PBE+D3(BJ) run on monoclinic WMo3SSe7 (Cm) finished: atomic volume = 19.4 Å3/atom
RPBE run on monoclinic Al3In3SbAs4P (Cm) finished: atomic volume = 28.0 Å3/atom
PET-OMat-S (machine-learned potential) run on cubic palladium ditelluride (Pa-3) finished: atomic volume = 24.9 Å3/atom [measured: PdTe2 (P-3m1): volume 23.90 Å³/atom (113 K, diffraction)]
GGA-PBEsol run on cubic ordered InSb0.25As0.75 (P-43m) finished: atomic volume = 29.6 Å3/atom
AM05 run on tetragonal tungsten disilicide finished: atomic volume = 13.3 Å3/atom [measured: volume 13.48 Å³/atom (diffraction)]
MACE-MPA-0 (machine-learned potential) run on MnFeTe2 (P-3m1) finished: atomic volume = 20.8 Å3/atom
GGA-PBE run on orthorhombic Ba4SnPbO8 (Cmmm) finished: atomic volume = 17.6 Å3/atom
r²SCAN run on hexagonal ordered Sn1.5Ge1.5N4 (P-6) finished: atomic volume = 14.3 Å3/atom
GGA-PBE run on Pd2GeSi (Pmn21) finished: atomic volume = 15.8 Å3/atom
GGA-PBEsol run on tetragonal CdSnS2 (P4/mmm) finished: atomic volume = 21.4 Å3/atom
GGA-PBEsol run on CsAsO2 (Pbcm) finished: atomic volume = 22.1 Å3/atom
GGA-PBE run on B3 aluminum arsenide finished: atomic volume = 23.5 Å3/atom [measured: volume 22.67 Å³/atom (diffraction)]
GGA-PBEsol run on monoclinic Ni3Al4 (C2/m) finished: atomic volume = 14.0 Å3/atom
GGA-PBEsol run on hexagonal KSrCO3F (P-6m2) finished: atomic volume = 15.9 Å3/atom [measured: volume 16.07 Å³/atom (293 K, diffraction)]
GGA-PBEsol run on HgTe (F-43m) finished: atomic volume = 34.5 Å3/atom [measured: volume 33.70 Å³/atom (diffraction)]
GFN1-xTB (tight binding) run on TaW2ZrSe5S3 (Pm) (remark: doubtful: it relaxed to a cell whose proportions differ from the given one's by over 8%) finished: atomic volume = 19.0 Å3/atom
PET-OMAD-S (machine-learned potential) run on hexagonal SrPtAs (P6_3/mmc) finished: atomic volume = 23.2 Å3/atom
PET-MAD-S 1.6 (machine-learned potential) run on rhombohedral Li4NCl (R-3m) finished: atomic volume = 12.6 Å3/atom
GFN1-xTB (tight binding) run on GeSiC2 (P-6m2) (remark: doubtful: it relaxed to a cell whose proportions differ from the given one's by over 8%) finished: atomic volume = 18.2 Å3/atom
PET-MAD-S 1.6 (machine-learned potential) run on Ta4MoWC2N4 (Cm) finished: atomic volume = 11.4 Å3/atom
MACE-MPA-0 (machine-learned potential) run on HfZrTi2O8 (Pm) finished: atomic volume = 11.2 Å3/atom
PW91 run on Ga2PSb (Pmc21) finished: atomic volume = 25.2 Å3/atom
MS2 run on SnGe (Fmmm) finished: atomic volume = 22.6 Å3/atom
MACE-MPA-0 (machine-learned potential) run on trigonal AlIn5N6 (P31m) finished: atomic volume = 15.1 Å3/atom
GGA-PBEsol run on trigonal ordered ZnS0.75Te0.25 (P3m1) finished: atomic volume = 21.3 Å3/atom
PBE+D3(BJ) run on Sb2Te3 (R-3m) finished: atomic volume = 31.5 Å3/atom [measured: volume 31.97 Å³/atom (302 K, diffraction)]
PET-OMAD-S (machine-learned potential) run on monoclinic GeHf2N4 (Pm) finished: atomic volume = 15.0 Å3/atom
LDA run on 1T-HfS2 (P-3m1) finished: atomic volume = 20.6 Å3/atom
r²SCAN run on orthorhombic ZrTiGe2Si2 (F222) finished: atomic volume = 16.2 Å3/atom
AM05 run on hexagonal Ca3Ag3AsP2 (P-62m) finished: atomic volume = 19.7 Å3/atom
PET-MAD-S 1.6 (machine-learned potential) run on orthorhombic In2GaAsSb2 (Imm2) finished: atomic volume = 24.8 Å3/atom
PET-MAD-S 1.6 (machine-learned potential) run on tetragonal Mg4TeSSe2 (I-42m) finished: atomic volume = 27.0 Å3/atom